compound	space group	method	average volume per atom [A^3/atom]	experiment
niningerite (magnesium sulfide)	-	PET-OMAD-S (machine-learned potential)	17.4	volume 17.61 Å³/atom (diffraction)
Zn2Ge	Fm-3m, No. 225	LDA	17.0	-